First-principles data

| formula | space group | case | method | remark | result | experimental value |
|---|---|---|---|---|---|---|
| monoclinic TiSn₃S₄TeSe₃ | Cm | - | r2SCAN | - | density of states N(E) averaged over approximately E_F ± 0.4 eV 0.198 states/eV per atom; alloy formation enthalpy from the C2/m parent compounds TiSn₃S₄Te₄ and TiSn₃S₄Se₄ 2.893 meV/atom | - |
| rhombohedral ordered In₀.₅Ga₀.₅S₀.₅Se₀.₅ | R3m | substitutional Cd impurity at the In site (Cd_In), 1 out of 7 | LDA | doubtful: it includes the strain energy of another functional's geometry | substitution energy 0.90 eV | - |
| (0001)-oriented phenacite-type Ge₃N₄ surface | - | 7.8 Å thick film | PBE | - | calculated band gap 0.71 eV | - |
| orthorhombic TiMoSi₄ | F222 | substitutional Nb impurity at the Mo site (Nb_Mo), 1 out of 6 | LDA | - | density of states N(E) averaged over approximately E_F ± 0.4 eV 0.361 states/eV per atom | - |
| hexagonal TaWS₂Se₂ | P6̄m2 | - | PBE | doubtful: it includes the strain energy of another functional's geometry | heat of formation -0.78 eV/atom | - |
| trigonal SnSi₅ | P3m1 | substitutional Co impurity at the Si site (Co_Si) (site 3 of 5), 1 out of 20 | PBEsol | doubtful | total magnetic moment per cell 0.332 Bohr magnetons; largest atomic spin magnetic moment 0.266 Bohr magnetons | - |
| (010)-oriented orthorhombic NbWMo surface | Fmm2 | 4.6 Å thick film | PBE | - | surface energy 2.69 J m-2 | - |
| (110)-oriented NaCl-type CdSe surface | - | 16.0 Å thick film | RPBE | doubtful | density of states N(E) averaged over approximately E_F ± 0.2 eV 0.125 states/eV per atom | - |
| 1T-HfSe₂ | P3̄m1 | 2D slab, 5 ML | r2SCAN | - | conduction band minimum below the vacuum level 5.10 eV | - |
| trigonal Ga₆PAs₅ | P3m1 | substitutional Si impurity at the As site (Si_As) (site 1 of 5), 5% Si substitution | vdW-DF-cx | doubtful | total magnetic moment per cell 0.441 Bohr magnetons; largest atomic spin magnetic moment 0.074 Bohr magnetons | - |
| TaC | - | (112̄0) thin film, thickness ≈ 8 Å | PBEsol | doubtful | density of states N(E) averaged over approximately E_F ± 0.2 eV 0.364 states/eV per atom | - |
| (100)-oriented orthorhombic ordered TiSe₀.₅S₀.₅ surface | Imm2 | 4.9 Å thick film | PBEsol | - | vacuum work function 3.97 eV | - |
| monoclinic SnSi₅Ge₃C₃ | Pm | - | LAK | - | calculated band gap 0.00 eV | - |
| stishovite (SiO₂) | P4₂/mnm | (001) face, 8.0 Å thick film | MACE-MPA-0 (machine-learned potential) | - | surface energy 2.55 J m-2 | SiO2 (amorphous): mean surface energy = 0.27 J/m² (surface enthalpy) |
| CrGeTe₂ | - | (101̄0) thin film, film thickness ~11 Å, plane indexed on the ordered lattice | PBE | - | magnetic moment 1.00 Bohr magnetons per atom | - |
| (111)-oriented cubic Cu₂O surface | Pn3̄m | 7.3 Å thick film | PBEsol | - | conduction band minimum below the vacuum level 4.31 eV | Cu2O (cuprite, Pn-3m): electron affinity = 3.2 eV |
| epsilon-Cu₃Sn | Pmmn | - | LDA | - | a 4.208 Å; unit-cell parameter b 5.386 Å; cell parameter along the c axis 4.734 Å; ρ 9.574 g/cm3; mean nearest-neighbour (NN) spacing 2.566 Å; minimum nearest-neighbour distance 2.533 Å | a = 4.32, b = 5.49, c = 4.74 Å (diffraction, on the paper's own axes), density = 8.9 g/cm³ (orthorhombic Cu3Ti type) |
| hawleyite (CdS) | - | (110) face, 10.5 Å thick film | PBE | - | calculated minimum direct band gap 1.547 eV | bulk CdS (sphalerite, F-43m): band gap = 2.4 eV |
| VO2 | - | (100) film, about 9 Å thick, with S for the outermost O | optB86b-vdW | - | density of states N(E) averaged over approximately E_F ± 0.2 eV 0.401 states/eV per atom; spin polarization near E_F 80.06 %; largest atomic spin magnetic moment 1.405 Bohr magnetons | - |
| (100)-oriented monoclinic B₃Al₂As₅ surface | C2 | 4.1 Å thick film | PBEsol | doubtful: it includes the strain energy of another functional's geometry | surface energy 1.10 J m-2 | - |
| InGaP2 | P3m1 | neutral P-on-Ga antisite (site 1 of 3), 36-atom cell, from the pure elements | PBE+D3 | doubtful: it includes the strain energy of another functional's geometry | ΔE_f 2.38 eV | - |
| monoclinic TaNb₂AsP₂ | Cm | substitutional S impurity at the P site (S_P) (site 3 of 4), 1 out of 12 | PBEsol | doubtful: it includes the strain energy of another functional's geometry | substitution energy -0.18 eV | - |
| rhombohedral SnP₂O₆ | R3 | substitutional Si impurity at the P site (Si_P) (site 1 of 2), 25% Si substitution | vdW-DF-C09 | - | calculated width of the largest electronic gap close to E_F 1.165 eV; calculated energy of the lowest unoccupied state relative to the highest occupied state 0.041 eV | - |
| monoclinic ordered HfSe₀.₇₅S₁.₂₅ | Cm | 2D slab, 2 ML | HSE06@PBE | - | calculated band gap 1.60 eV | - |
| tetragonal ordered W₀.₅Mo₀.₅GeSi | P4mm | substitutional Re impurity at the W site (Re_W), 1 out of 4 | optB86b-vdW | - | density of states N(E) averaged over approximately E_F ± 0.4 eV 0.192 states/eV per atom | - |
| cubic CaRh₂ | Fd3̄m | neutral Rh vacancy (V_Rh), 24-atom host supercell, Ca-rich regime | PBE | - | ΔE_f 0.75 eV | - |
| InCu3O2 | R-3m | neutral O vacancy, 24-atom cell | revPBE | doubtful: the average over energy may be far from the value at the Fermi level itself, and can even change the other way | density of states N(E) averaged over approximately E_F ± 0.4 eV 0.101 states/eV per atom | - |
| (112̄0)-oriented rhombohedral SnZnSeTe surface | R3m | 4.1 Å thick film | PBEsol | - | mean nearest-neighbour (NN) spacing 2.549 Å; film thickness (nucleus to nucleus) 2.481 Å; minimum nearest-neighbour distance 2.411 Å | - |
| (101̄0)-oriented rhombohedral CoNi surface | R3̄m | 4.9 Å thick film | PBEsol | - | density of states N(E) averaged over approximately E_F ± 0.2 eV 1.400 states/eV per atom; spin polarization near E_F -77.26 %; largest atomic spin magnetic moment 1.862 Bohr magnetons | - |
| tetragonal ordered Si₁.₅Ge₀.₅C | I4̄m2 | - | PET-OMAD-S (machine-learned potential) | - | lowest zone-centre optic mode frequency (negative when imaginary) 144.7 cm-1 | - |
| (110)-oriented tetragonal SrC₂ surface | - | 5.8 Å thick film | HSE06@PBE | - | conduction band minimum below the vacuum level 2.27 eV | - |
| CaHF | F-43m | (110) surface, 9.7 Å film | PBEsol | - | calculated minimum direct band gap 4.271 eV | - |